Simulation summary

## EuB2O4 (Pbcn)
PBE+U results
volume: 12.8 Å³/atom
expt.: volume = 12.34 Å³/atom (diffraction)

## LaNi3Pb2 (P6/mmm)
SevenNet-l3i5 (machine-learned potential) results
volume: 19.7 Å³/atom

## ordered Mg0.5Cd0.25Zn0.25O (P3m1), under 3 GPa pressure
LDA results
volume: 12.2 Å³/atom

## ordered MoS0.5Te1.5 (P3m1), (0001) in-plane biaxial strain of -1%
rev-vdW-DF2 results
volume: 22.9 Å³/atom

## lead(II) titanate (PbTiO3) (R3m)
PBE results
volume: 12.9 Å³/atom
expt.: PbTiO3 (P4mm): volume = 12.62 Å³/atom (298 K, diffraction)

## Zn2MgO3 (P-3m1)
MACE-MPA-0 (machine-learned potential) results
volume: 10.0 Å³/atom

## TiNbCuAl5 (P4/mmm), +1% biaxial strain in the (001) plane
PBEsol results
volume: 15.5 Å³/atom

## L12 Ag3Mg
MACE-MPA-0 (machine-learned potential) results
volume: 18.1 Å³/atom
expt.: volume = 17.34 Å³/atom (diffraction)

## ordered Si0.5Ge0.5 (P63/mmc)
PET-MAD-S 1.6 (machine-learned potential) results
volume: 17.7 Å³/atom

## Sn5CdO6 (Cmm2)
LDA results
volume: 16.3 Å³/atom

## GaIn5N6 (Cm)
GFN1-xTB (tight binding) results
volume: 16.5 Å³/atom

## calcium diantimonide (CaSb2) (P21/m)
PBEsol results
volume: 27.1 Å³/atom